NaSrFeF6 (P212121): calculated and measured properties

Volume. Calculations give 14.39 Å³/atom with r2SCAN+U, 14.34 Å³/atom with DFT (r2SCAN) and 14.47 Å³/atom with DFT (PBEsol). Measurements give 14.51 Å³/atom (diffraction).